- V₅ZnB₄ in No. 83: DFT-PBE D_calc 6.07 g/cc, formation energy ΔEcp relative to the most competing phases 112 meV atom⁻¹, cohesive energy 5.90 eV/atom, N(EF) 0.55 per eV per atom
- YGe₃ in No. 63: DFT-PBE ΔEf -0.47 eV/atom
- KRh2Te2 in I4/mmm: r2SCAN+rVV10 D_calc 6.79 g/cc, cohesive energy 4.02 eV/atom, N(EF) 0.63 per eV per atom
- K₃Cr(O₂)₄ in No. 121: r2SCAN+U (remark: the magnetic order is undecided) largest local moment 1.12 μB, μ_0M_s 0.07 T, energy of the lowest non-ferromagnetic order relative to the ferromagnetic state 0.0 meV per magnetic atom
- O1-CoO₂ in No. 164: DFT-r2SCAN D_calc 4.92 g/cc, cohesive energy 4.47 eV/atom
- MnPtGa in No. 216: DFT-r2SCAN mean atomic volume 17.7 Å³/atom; vs expt.: MnPtGa (P63/mmc): volume = 15.08 Å³/atom (diffraction)
- Mn₃FeBeB₃ in No. 6: DFT-r2SCAN mean atomic volume 8.5 Å³/atom
- Sr₂WO₄F₂ in No. 2: DFT-r2SCAN ΔEf -3.31 eV/atom
- SrMgZnN2 in Pnma: HSEsol magnetic moment 0.00 μ_B/atom
- MgNb₂B₆ in No. 191: DFT-r2SCAN mean atomic volume 9.4 Å³/atom
- Ba₃FeO₅ in No. 72: DFT-r2SCAN mean atomic volume 17.3 Å³/atom
- chalcopyrite ZnGeP₂: DFT-r2SCAN ΔEf -0.29 eV/atom; vs expt.: formation enthalpy = -96.7 kJ/mol
- Nb9Rh in Cmcm: DFT-PBE ΔEf 0.01 eV/atom
- BeCrCl₄ in No. 132: r2SCAN+rVV10 mean atomic volume 25.2 Å³/atom
- NbFe6Ge6 in P6/mmm: DFT-r2SCAN magnetic moment 0.00 μ_B/atom
- AcN in No. 62: DFT-HSE06 calculated direct gap Eg^dir 0.83 eV
- BeB₂S₄ in No. 121: HSEsol calculated direct gap Eg^dir 2.50 eV, D_calc 2.78 g/cc, formation energy ΔEcp relative to the most competing phases 58 meV atom⁻¹
- SrAcInO₄ in No. 14, NM calculation: DFT-r2SCAN D_calc 7.09 g/cc, cohesive energy 5.48 eV/atom
- Co₂V₂O₇ in No. 15: r2SCAN+U ΔEf -2.00 eV/atom
- CrIrO4 in Pmmm: DFT-r2SCAN ΔEf -1.56 eV/atom
- Ca₃MoN₄ in No. 121: DFT-PBE D_calc 3.30 g/cc, formation energy ΔEcp relative to the most competing phases 14 meV atom⁻¹, cohesive energy 5.08 eV/atom
- BaAl₂ThO₆ in No. 123: DFT-r2SCAN shear modulus μ 132 GPa, E 326 GPa
- ordered K₀.₅Li₀.₅BO₂ in No. 31: DFT-HSE06 mean atomic volume 12.1 Å³/atom
- NaBF4 in P212121: DFT-r2SCAN clamped-ion permittivity ε∞ computed with the r2SCAN functional 1.76